Calculated properties

compound & symmetry & system & functional & remark & result & measured \\
\hline
PtMnF$_{6}$ & R$\bar{3}$ & - & PET-OMat-S (machine-learned potential) & - & volume per atom 14.4 Å³ per atom & volume 13.30 Å³/atom (diffraction) \\
GaNb$_{2}$Sb$_{3}$ & P$\bar{4}$m2 & - & HISS & without LO-TO splitting & highest optical phonon frequency at Γ 264 cm^-1 & - \\
CoMn$_{2}$ & P$\bar{3}$m1 & - & GGA-PBEsol & doubtful & volume per atom 11.1 Å³ per atom & - \\
rhombohedral TiBaO$_{3}$ & - & - & rigid-ion Morse (force field) & doubtful & volume per atom 12.8 Å³ per atom & volume 12.84 Å³/atom (diffraction) \\
AlIn$_{2}$BN$_{4}$ & I$\bar{4}$ & uniaxial [110] strain of +1% & TASK & - & calculated lowest direct band-gap energy E$_{dir}$ 2.164 eV & - \\
MgHg7SSe7 & P3m1 & - & GAM & - & E$_{f}$ -0.14 eV atom⁻¹ & - \\
SnSSe & Cc & - & PET-MAD-S 1.6 (machine-learned potential) & - & E$_{f}$ -0.41 eV atom⁻¹ & - \\
Ti$_{3}$Sb & Pm$\bar{3}$m & - & rev-vdW-DF2 & - & volume per atom 17.6 Å³ per atom & Ti3Sb (Pm-3n): volume 17.76 Å³/atom (diffraction) \\
InGa4As5 & I-4m2 & - & GGA-PBEsol & - & lowest optical-branch frequency at the BZ center (negative for an imaginary mode) 47.56 cm^-1 & - \\
SrO$_{2}$ & P4$_{2}$/mnm & - & LDA & - & E$_{f}$ -2.21 eV atom⁻¹ & SrO2 (I4/mmm): formation enthalpy -153.6 kcal/mol (298 K) \\
ScPd2Ga & P4/mmm & - & rev-vdW-DF2 & - & electronic DOS in a window of about ±0.2 eV centered on the Fermi energy 0.573 states/eV per atom; average Fermi velocity 4.733 10⁵ m/s & - \\
MoAs$_{2}$ & C2/m & 5 GPa & GGA-PBEsol & - & Debye temperature from elastic constants 457.8 K & - \\
ordered In0.5Ga0.25Al0.25P & R3m & - & r²SCAN & - & lowest optical-branch frequency at the BZ center (negative for an imaginary mode) 49.01 cm^-1; average lattice thermal conductivity at 300 K 36.50 W/(m K); lattice thermal conductivity perpendicular to the c axis at 300 K 41.09 W/(m K); direction-averaged lattice contribution to the thermal conductivity at 300 K with every element isotopically pure 37.00 W/(m K) & - \\
CdCl$_{2}$ & I$\bar{4}$2d & - & HSE & - & calculated lowest direct band-gap energy E$_{dir}$ 4.344 eV & CdCl2 (R-3m): band gap 6.4 eV (single crystal, near-normal-incidence reflectance) \\
Zn$_{2}$Fe$_{2}$Ge & P$\bar{3}$m1 & - & LDA+SOC & - & net magnetization 0.70 μ_B/atom & - \\
InGaAlBN4 & I-4 & - & PET-OMAD-S (machine-learned potential) & - & volume per atom 10.4 Å³ per atom & - \\
TiNi5Sb & P4/mmm & - & GGA-PBEsol & - & calculated energy band gap 0.00 eV & - \\
CuInSn & P42/mmc & - & r²SCAN & - & density 7.685 g/cc; mean nearest-neighbour distance 2.752 Å; cell length a 4.472 Å; c 6.421 Å; shortest Sn–X distance (X any atom) 2.752 Å & - \\
Pb$_{3}$Ge$_{2}$Se$_{2}$Te$_{3}$ & Imm2 & - & HSE & - & calculated lowest direct band-gap energy E$_{dir}$ 0.892 eV & - \\
Cu$_{2}$RhMg & I4/mmm & - & r²SCAN & - & electronic DOS in a window of about ±0.2 eV centered on the Fermi energy 0.530 states/eV per atom; average Fermi velocity 4.467 10⁵ m/s; Drude plasma energy ħω_p averaged over directions 5.017 eV; Drude ħω_p (ab-plane component) 4.834 eV; unscreened plasma frequency along c 5.364 eV; orientationally averaged ρλ figure of merit 10.42 10⁻¹⁶ Ω m² & - \\
ZrGa2-type Al$_{2}$Ti & - & - & HSE & - & electronic DOS in a window of about ±0.2 eV centered on the Fermi energy 0.295 states/eV per atom & - \\
CuIr$_{2}$Mo & P4/mmm & - & LDA & - & electronic DOS in a window of about ±0.2 eV centered on the Fermi energy 0.840 states/eV per atom; average Fermi velocity 5.220 10⁵ m/s & - \\
Ga$_{3}$Co$_{2}$Mn & P4/mmm & biaxially strained by -1.2% in the (110) plane & PET-OMat-S (machine-learned potential) & without LO-TO splitting & highest optical phonon frequency at Γ 255 cm^-1 & - \\
HgMgSe$_{2}$ & P$\bar{4}$m2 & - & GGA-PBEsol & - & volume per atom 27.5 Å³ per atom & - \\
PtRh$_{2}$LuB & P4/mmm & - & r2SCAN-L & - & electronic DOS in a window of about ±0.2 eV centered on the Fermi energy 0.058 states/eV per atom & - \\
MoPt2Cu & P4/mmm & - & EAM (force field) & - & bulk elastic modulus 195 GPa & - \\
SnCuRhMg & F$\bar{4}$3m & - & HSE03 & without LO-TO splitting & highest optical phonon frequency at Γ 261 cm^-1 & - \\
AlCuLaSi$_{2}$ & I4mm & - & r²SCAN & - & (ρλ)_c 48.50 10⁻¹⁶ Ω m² & - \\
In$_{2}$Zr$_{2}$N & R$\bar{3}$m & - & GGA-PBEsol & - & electronic DOS in a window of about ±0.2 eV centered on the Fermi energy 0.449 states/eV per atom; VRH shear modulus G 54.17 GPa; isotropic Young's modulus in the Voigt–Reuss–Hill (VRH) scheme 140.2 GPa; elastic stiffness constant C$_{11}$ 201.8 GPa; elastic stiffness constant C$_{12}$ 51.10 GPa; elastic stiffness constant C$_{13}$ 72.95 GPa & - \\
Cu$_{3}$YB$_{2}$ & P6/mmm & - & LDA & - & electronic DOS in a window of about ±0.2 eV centered on the Fermi energy 0.540 states/eV per atom & - \\
WBi$_{6}$O$_{12}$ & R$\bar{3}$ & - & r²SCAN & without LO-TO splitting & highest optical phonon frequency at Γ 814 cm^-1 & - \\
Zn$_{4}$HgS$_{5}$ & I$\bar{4}$m2 & - & GGA-PBEsol & doubtful & total (electronic + ionic) dielectric constant 11.6 & - \\